Simulation summary

GGA-PBEsol gives substitutional Mo on the W site in WB₄ (tungsten tetraboride) [No. 71] (+1.5% (001) epitaxial strain, dopant fraction 1/6) a substitution energy of -0.26 eV. GGA-PBE gives a neutral Si vacancy in Ti2SiGe [P2/m] (24-atom cell) a density of states within about 0.4 eV of the Fermi level of 0.756 states/eV per atom. r²SCAN predicts that Sr₂NBr (strontium nitride bromide) [No. 166] has a lattice constant a of 3.937 Å and a lattice constant c of 22.00 Å. Experiment gives Sr2NBr (R-3m) a = 3.932, c = 21.838 Å (diffraction). r²SCAN predicts that tetragonal SrSnO3 [I4/mcm] has a volume of 13.3 Å³ per atom. As measured, SrSnO3 (Pnma) has a volume of 13.13 Å³/atom (diffraction). r²SCAN gives a neutral Si vacancy (site 9 of 11) in SnSi11 [Cm] (36-atom cell, Si-rich) a formation energy of 3.77 eV. GGA-PBE gives the (001) surface of TiSe [Pnma] (6.2 Å film) (remark: doubtful: it includes the strain energy of another functional's geometry) a surface energy of 0.83 J/m². HSE06@PBE gives a (11-20)-oriented surface of BaHgO₂ [No. 166] (6.3 Å thin film) an ionization energy of 5.15 eV. GGA-PBEsol gives V substituting for Ti (site 1 of 2) in MnNiTi2O6 [R3] (1 in 8) (remark: not the ground state) a net spin moment of the cell of 27 μB and a largest spin moment on one atom of 4.219 μB.